Simulation summary

Within PET-OMat-S (machine-learned potential), monoclinic Mn2SiMoO7 (space group Cm, no. 8) is found to have a volume of 13.1 Å³/atom.
Experimentally, AlN (P63mc) has a volume of 10.43 Å³/atom (diffraction). wurtzite AlN was studied in PBE+D3, where its volume equals 10.4 Å³/atom.
Within DFT-PBE, rhombohedral ordered In0.6Al0.4Sb (space group R3m, no. 160) (at 1.5 GPa) is found to have a volume of 32.7 Å³/atom.
In experiments on unstrained GaTi3 (P63/mmc), the volume is 16.54 Å³/atom (diffraction). Within DFT-PBE, D019 GaTi3 (space group P63/mmc, no. 194) (+1.5% biaxial strain in the (0001) plane) is found to have a volume of 16.7 Å³/atom.